Ce$_{4}$GeTe$_{3}$ (I4/mmm) by r²SCAN+rVV10 → elongation of the equilibrium crystal shape 1, flatness of the Wulff polyhedron 1, mean surface energy of the equilibrium morphology 0.753 J/m2, energy of formation for a particle 5 nanometres in size -1.321 eV/atom
(105) ThSi2-type yttrium disilicide surface (I4$_{1}$/amd) by DFT-r2SCAN → surface formation energy 0.6 J/m2
Gd-Ni-In compound GdNiIn$_{5}$ (P4/mmm) by DFT-r2SCAN → density 8.35 g/cm3, E$_{compound}$ − E$_{competing}$ phases 0 meV per atom, atomization energy per atom 3.34 eV/atom, density of states at the Fermi level 0.43 per eV per atom
(10-1) Ag$_{8}$Hg$_{4}$Sn$_{3}$MoSe$_{16}$ surface (Cm) by r²SCAN+rVV10 → surface formation energy 0.3 J/m2
LiCu$_{8}$Al$_{27}$As$_{18}$Se$_{18}$ (P-4m2) by r²SCANh → calculated electronic band gap 2.0 eV
(001) ordered inverse spinel dizinc titanate surface by DFT-r2SCAN (remark: may be polar) → surface formation energy 1.6 J/m2
BaCuGa2 (Cmcm), (010) surface by DFT-r2SCAN → r²SCAN adsorption energy E$_{ads}$ of molecularly adsorbed CH$_{4}$ -0.13 eV
Ca4PtCu3 (Pmm2), (001) surface by RPBE → oxygen adsorption energy calculated with the RPBE functional -1.11 eV, E$_{ads}$ of CO (RPBE) -0.68 eV, difference in adsorption energy (O minus CO) calculated with the RPBE functional -0.43 eV
BaGa$_{2}$B$_{2}$O$_{7}$ (Cmcm) by DFT-r2SCAN → mean atomic volume 12 Å3/atom; vs expt.: volume = 12.36 Å³/atom (diffraction)
Ti$_{3}$Ta$_{2}$C$_{4}$ (titanium tantalum carbide) (P-3m1) by DFT-r2SCAN → bulk modulus K 260 GPa
Cu$_{2}$InAlTe$_{4}$ (copper indium aluminum telluride) (I-4), Pd substituting for Cu (Pd$_{Cu}$) by the study of a defect (r²SCAN+rVV10, against HSE06's band edges) → defect formation energy at mid-gap under the most favorable growth conditions 1.08 eV
Be$_{15}$GaSn$_{16}$P$_{32}$ (beryllium gallium tin phosphide) (P-4), (111) face by DFT-r2SCAN → surface formation energy 0.9 J/m2